Calculations on In2AlGaSn8P4 (space group P-6m2) with PET-MAD-S 1.6 (machine-learned potential) yield a formation energy of 0.1 eV per atom.
Calculations on monoclinic LaYO3 (010) (space group P21/m, no. 11) (film thickness 7.5 Å) with HSE06@PBE yield an electron affinity of 1.1 eV.
With r²SCAN, we obtain for the (10-10) surface of NiAs-type CrTe (space group P63/mmc) (7.0 Å film) a density of states within about 0.2 eV of the Fermi level of 0.198 states/eV per atom, a spin polarisation near the Fermi level of 99.17 % and a largest spin moment on one atom of 3.921 μB.
With r²SCAN, we obtain for alpha-quartz GeO2 (0001) (space group P3121, no. 152) (film thickness 5.8 Å) a theoretical band gap of 2.5 eV. Experiment gives bulk GeO2 (hexagonal, quartz type, P3121) a band gap of 6.6 eV.
With B3LYP, we obtain for cubic CsRbScTlCl6 (space group F-43m, no. 216) (remark: doubtful: it includes the strain energy of another functional's geometry) an energy of mixing from Cs2ScTlCl6 and Rb2ScTlCl6 in the Fm-3m structure of 0.053 meV/atom.
Calculations on Ba2ZrTiO6 (space group Fm-3m) with PBEsol yield a lattice constant a of 8.146 Å.
Calculations on Co replacing Fe (Co_Fe) in monoclinic KFeTe2 (space group C2/c, no. 15) (1-in-8 doping, with +3% equibiaxial strain parallel to (010)) with MACE-MPA-0 (machine-learned potential) yield a substitution energy of 0.1 eV.
Calculations on tetragonal AlInGa2P4 (space group I-42m, no. 121) with PBEsol yield a density of 3.930 g/cm³, a mean distance to the nearest neighbour of 2.383 Å, a lattice constant a of 5.547 Å, a lattice constant c of 11.12 Å, a mean distance from In to its 4 nearest neighbours of 2.521 Å and a mean distance from Al to its 4 nearest neighbours of 2.360 Å.
With LDA, we obtain for tetragonal Li2FeNiO4 (100) (space group I-4m2, no. 119) (film thickness 3.9 Å) a work function of 4.8 eV.
With PBE, we obtain for a neutral Ag vacancy (V_Ag) in laffittite (AgHgAsS3) (supercell size: 36 atoms) a theoretical widest gap near the Fermi level of 1.218 eV and a theoretical gap between filled and empty levels of 0.079 eV. When undoped AgHgAsS3 (Cc) is measured, the optical gap is 1.9 eV (at an unstated temperature).
With PBE+D3(BJ), we obtain for cubic KF (001) (space group Fm-3m, no. 225) (film thickness 8.1 Å) a theoretical smallest direct gap of 5.121 eV. In experiments on bulk KF (Fm-3m), the band gap is 10.8 eV.
Calculations on a neutral Ga-on-P antisite (Ga_P) in monoclinic GaAl3As2SbP (space group Pm, no. 6) (supercell size: 32 atoms) with PBEsol yield a mean outward shift of the defect site's first shell of neighbours of 0.054 Å and a largest shift of a host atom of 0.201 Å.
Calculations on a neutral Ir-on-Rh antisite (Ir_Rh) in tetragonal IrRh4Al5 (space group P4/m, no. 83) (supercell size: 30 atoms) with PBEsol (remark: doubtful) yield a density of states within about 0.4 eV of the Fermi level of 0.275 states/eV per atom.
Calculations on rhombohedral In2O3 (0001) (film thickness 7.3 Å) with revPBE+D3(BJ) yield an ionization energy of 6.6 eV. In the lab, In2O3 (Ia-3) shows an ionisation energy of 8.15 eV.
Calculations on orthorhombic MgCdS2O8 (space group Amm2, no. 38) with PBEsol (remark: doubtful) yield a hole mass (harmonic mean over directions) of 2.934 m_e.
Calculations on a two-dimensional (2D) nanosheet of monoclinic WMoS3Se (space group Cm, no. 8) (2 ML) with PET-OMat-S+D3(BJ) (machine-learned potential) yield a cleavage energy of 0.5 J/m².
With optB88-vdW, we obtain for tetragonal NaLiCu2Se2 (space group P4mm, no. 99) a shear modulus (Hill average) of 18.95 GPa, a Young's modulus (Hill average) of 49.82 GPa, an elastic constant C11 of 93.18 GPa and an elastic constant C12 of 11.99 GPa.
Calculations on a two-dimensional (2D) nanosheet of InS with PBEsol yield an ionization energy of 6.4 eV.
With PBE, we obtain for a (100) thin film of Ti2WSi6 (thickness ≈ 8 Å, indexed as {001} in the underlying tetragonal cell) a work function of 4.2 eV.
Calculations on a neutral Ti vacancy (V_Ti) in orthorhombic TiIrSi2 (space group Pmc21, no. 26) (32-atom supercell, referenced to the pure elements) with r²SCAN yield a formation energy of 1.3 eV.
With LDA, we obtain for a two-dimensional (2D) nanosheet of Bi2Sb2Se3S3 (remark: doubtful: it includes the strain energy of another functional's geometry) an energy of mixing from BiSbS3 and BiSbSe3 as such sheets of 10.11 meV/atom.
Calculations on Fe replacing Ni (Fe_Ni) (3-fold site) in cubic Ni20B6Sn3 (space group Fm-3m, no. 225) (substituted fraction x = 1/20) with PBEsol (remark: doubtful) yield a net spin moment of the cell of 0.004 μB.
Calculations on rhombohedral TeO3 (11-20) (space group R-3c, no. 167) (film thickness 5.1 Å) with PBE yield an electron affinity of 7.8 eV.
With PET-MAD-S 1.6 (machine-learned potential), we obtain for N replacing C (N_C) in rhombohedral HfZrC2 (space group R-3m, no. 166) (substituted fraction x = 1/14) a substitution energy of -2.3 eV.